Computed values

DFT-r2SCAN run on rubidium germanium chloride (space group #198) finished: mean atomic volume = 35 Å3/atom; vs experimental value: RbGeCl3 (P21/m): volume = 30.86 Å³/atom (diffraction)
r2SCAN, of the electrons alone run on CsCuBr2 (space group #119) finished: refraction index = 1.937, linear birefringence = 0.081